Calculated properties

Within r2SCAN meta-GGA, MoC<sub>2</sub> [P6<sub>2</sub>22, No. 180] (remark: without LO-TO splitting) is found to have a highest Γ-point phonon frequency of 688 cm⁻¹.
Within r2SCAN meta-GGA, InSc<sub>2</sub>N<sub>3</sub> [P-3m1, No. 164] ([0001] axis strained uniaxially by +1%) is found to have a strain averaged over the two transverse directions of -0.179 %.
Within PET-MAD-S 1.6+D3(BJ) (machine-learned potential), Cd6SeSTe4 [C222] is found to have a wavenumber of the lowest-lying optical phonon at the Brillouin zone centre (negative if imaginary) of 29.05 cm⁻¹.
Within mBJ, Mo<sub>3</sub>WS<sub>8</sub> [Pmm2, No. 25] ((010) biaxial strain, ε = -1%) is found to have a calculated E<sub>gap</sub> of 1.2 eV.
Within DFT (PBEsol), chalcopyrite SnCdAs<sub>2</sub> [I-42d, No. 122] is found to have a volume of 28 Å3/atom.
Within DFT (PBEsol), Al<sub>3</sub>ScMg<sub>2</sub>O<sub>8</sub> [R-3m, No. 166] (remark: doubtful) is found to have a hole conductivity effective mass (directional harmonic mean) of 1.808 m0.
Within DFT (PBEsol), CoCrI<sub>4</sub> [Cmmm, No. 65] (pressure: 2 GPa) is found to have a magnetic moment of 0.2 Bohr magnetons per atom.
Experimentally, InP (F-43m) has a highest zone-centre phonon of 305 cm⁻¹ (zinc blende, single crystal, 300 K, Raman scattering). Within MS2, zinc-blende InP [F-43m] (remark: without LO-TO splitting) is found to have a highest Γ-point phonon frequency of 303 cm⁻¹.